Computed values

At the MACE-MPA-0 (machine-learned potential) level, PtNiSi (F-43m, no. 216) (at 5 gigapascals) (remark: without LO-TO splitting) shows an ω_max(Γ) of 263 cm⁻¹.
According to PET-OMat-S (machine-learned potential), WMoN2 (P63/mmc) (-1.5% biaxial strain in the (0001) plane) (remark: without LO-TO splitting) has an ω_max(Γ) of 601 cm⁻¹.
According to PET-OMAD-S+D3(BJ) (machine-learned potential), wurtzite indium monoarsenide has an atomic volume of 27.4 Å³ per atom. When InAs (F-43m) is measured, the volume is 27.79 Å³/atom (diffraction).
At the DFT (PBEsol) level, Sn2HfRuO6 (I4/m, no. 87) shows a mass density of 8.092 g/cm³, a mean nearest-neighbour (NN) spacing of 2.097 Å, an a-axis length of 5.585 Å, a lattice constant c of 8.065 Å and a mean bond length between the Sn site and its 12 nearest neighbours of 2.823 Å.
At the DFT (PBEsol) level, ordered AgAl0.5Ga0.5Te2 (I-4, no. 82) shows a Hill-averaged shear modulus GH of 15.68 GPa, a Young's modulus E in the Hill approximation of 42.75 GPa, a C11 of 67.91 GPa, a C12 of 47.44 GPa and a C13 of 44.72 GPa.
According to DFT (r2SCAN), ordered Ga0.25Al0.75N (P-43m, no. 215) has a formation energy from the elements of -1.37 eV atom⁻¹.
At the rSCAN level, HfPtSe4 (P2/m, no. 10) (remark: doubtful: it includes the strain energy of another functional's geometry) shows a formation energy from the elements of -0.90 eV atom⁻¹.
According to hybrid DFT (HSE06), CuAu-ordered Al0.5Ga0.5As ((110) in-plane biaxial strain of -1.5%) has a computed minimum vertical band gap of 1.739 eV.
According to DFT (r2SCAN), Mo2TiSe6 (P-3m1, no. 164) (remark: doubtful: it includes the strain energy of another functional's geometry) has a formation energy from the elements of -0.74 eV atom⁻¹.
According to PBE+D3(BJ), ZrWSSe3 (P3m1) (on the lattice of MoWSSe3) has a density of states within about 0.2 eV of the Fermi energy of 0.387 states/eV per atom.
According to DFT (PBEsol), ordered ZnS0.5Se0.5 (P3m1, no. 156) has an a-axis length of 3.881 Å, a lattice constant c of 6.380 Å, a mass density of 4.825 g/cm³ and a mean nearest-neighbour (NN) spacing of 2.352 Å.
According to PBE+D3(BJ), InAlSe3 (P63/mmc, no. 194) has a formation energy from the elements of -0.55 eV atom⁻¹.
At the EAM (force field) level, Ni3Pd (P-6m2) shows an atomic volume of 12.1 Å³ per atom.
According to DFT (PBE), Ga4Al2N5As (P3m1) has a mass density of 4.825 g/cm³, a mean nearest-neighbour (NN) spacing of 1.981 Å, an a-axis length of 3.147 Å, a lattice constant c of 19.17 Å and a mean bond length between the As site and its 4 nearest neighbours of 2.992 Å.
At the DFT (PBEsol) level, GaAl2P3 (P3m1) shows a Debye temperature from elastic constants of 489.6 K.
According to DFT (PBEsol), HfZr3O8 (I-42m) has an a-axis length of 5.060 Å, a lattice constant c of 10.33 Å, a mass density of 7.284 g/cm³, a mean nearest-neighbour (NN) spacing of 2.068 Å, a shortest Zr–X distance (X in the first shell) of 2.075 Å and a longest center-to-vertex distance in the Zr coordination polyhedron of 2.080 Å.
According to DFT (r2SCAN), a 2D sheet of PtO2 (platinic oxide) has a harmonic average of the effective mass of holes over crystal directions of 2.798 m0 and an in-plane ⟨Y2D⟩ of 141.3 N/m.
At the optB88-vdW level, Co2AgTi (P-6m2, no. 187) (remark: doubtful: it includes the strain energy of another functional's geometry) shows a formation energy from the elements of 0.14 eV atom⁻¹.
At the PBEsol+U level, LaNbO4 (lanthanum orthoniobate) (Pmc21, no. 26) shows an average electron effective mass of 1.90 m0.
According to WC, Ba2LaIrO6 (Fm-3m, no. 225) has a density of states within about 0.2 eV of the Fermi energy of 0.392 states/eV per atom, a DOS spin polarization near EF of -74.64 % and a maximum spin magnetic moment on a single atom of 0.979 Bohr magnetons.
At the PBE+D3(BJ) level, MgAl2SiO6 (P-3m1, no. 164) shows a computed band-gap energy of 1.41 eV.
At the PET-MAD-S 1.6 (machine-learned potential) level, Ga3Te2S (P-3m1) (P3m1 order with 17% unlike pairs) shows a formation energy from the elements of -0.27 eV atom⁻¹.
According to SevenNet-0 (machine-learned potential), GeSc2Te4 (I-4m2, no. 119) has a bulk modulus B0 of 39 GPa.
At the PBE+D3(BJ) level, ordered AlP0.8As0.2 (Imm2, no. 44) (-3% axial strain along [100] at fixed cross-section) shows a harmonic average of the effective mass of holes over crystal directions of 0.420 m0.